DFT results

1. gahnite (zinc aluminate), single point on the r2SCAN geometry: G0W0 from r2SCAN theoretical least direct gap 7.23 eV
2. Ga2Na2GeS6 in Fdd2, single point on the r2SCAN geometry: G0W0 from r2SCAN, plus r2SCAN's shift by spin-orbit coupling theoretical least direct gap 4.54 eV [experiment: band gap = 3.29 eV (orthorhombic)]
3. wurtz-kesterite SnZnLi2Se4: HSEsol theoretical least direct gap 2.59 eV [experiment: band gap = 2.0 eV (powder, diffuse reflectance)]
4. Pb3O4 in P42/mbc, on the r2SCAN structure: HSE06 with spin-orbit coupling theoretical least direct gap 2.08 eV
5. CrBr3 in R-3: r2SCAN0 theoretical least direct gap 4.22 eV [experiment: optical gap = 1.48 eV (1.6 K, photoluminescence)]
6. In4Ba5Te4S7 in Imm2: HSE06, corrected for spin-orbit coupling theoretical least direct gap 2.00 eV [experiment: band gap = 2.13 eV (optical absorption edge)]
7. rock-salt rubidium bromide in Fm-3m: r2SCAN+D3 theoretical least direct gap 4.96 eV [experiment: band gap = 7.4 eV (rocksalt)]
8. CaTe2O5 in P21/c: r2SCAN, corrected for spin-orbit coupling theoretical least direct gap 3.95 eV
9. defect chalcopyrite mercury indium selenide, lattice parameters and atomic positions from r2SCAN+rVV10: r2SCAN0 theoretical least direct gap 2.28 eV [experiment: band gap = 1.58 eV (experimental column of Table 2)]
10. lithia in Fm-3m: HSE06 theoretical least direct gap 7.20 eV
11. InF3 in R-3c: HSE06 theoretical least direct gap 6.33 eV [experiment: band gap = 8.2 eV]
12. K4GeP4S12 in C2/c, lattice parameters and atomic positions from r2SCAN+rVV10: G0W0 from r2SCAN theoretical least direct gap 4.00 eV
13. zirconium tin sulfide (ZrSnS3) in Pnma: PBE0 theoretical least direct gap 2.39 eV [experiment: band gap = 1.16 eV (powder, optical measurement)]
14. calcium iodide in P-3m1: B3LYP (remark: it relaxed far from the starting structure) theoretical least direct gap 5.80 eV
15. lithium indium sulfide in Pna21, single point on the r2SCAN geometry: HSE06 with spin-orbit coupling theoretical least direct gap 3.29 eV [experiment: band gap = 3.6 eV]
16. bismuth thiophosphate in Ibca: r²SCAN theoretical least direct gap 1.85 eV
17. Sb5O7I in P21/c: HSE06 theoretical least direct gap 3.74 eV [experiment: optical gap = 3.3 eV (2MC, single crystal, 298 K, optical absorption edge)]
18. Li4GeS4 in Pnma: HSE06+D3 theoretical least direct gap 3.60 eV [experiment: band gap = 4.13 eV (orthorhombic)]
19. sodium cadmium tin sulfide (Na2CdSnS4) in C2, lattice parameters and atomic positions from r2SCAN+rVV10: HSE06 with spin-orbit coupling theoretical least direct gap 2.97 eV
20. Zn2MoO4(TeO3) in P21, on the r2SCAN structure: PBE0 theoretical least direct gap 5.55 eV
21. columbite-type magnesium niobate: HSE06+D3 theoretical least direct gap 5.32 eV [experiment: optical gap = 4.2 eV (single crystal, 15 K, optical absorption edge)]
22. thallium tetrathiophosphate in Pnma, lattice parameters and atomic positions from r2SCAN+rVV10: CAM-B3LYP theoretical least direct gap 5.24 eV [experiment: band gap = 2.2 eV (from P K emission and absorption edges, error 0.3 eV, X-ray emission and absorption)]
23. sphene (calcium titanium silicate) in C2/c: HSE06 theoretical least direct gap 4.84 eV
24. orthorhombic silicon diselenide in Ibam: HSE06+D3 theoretical least direct gap 2.86 eV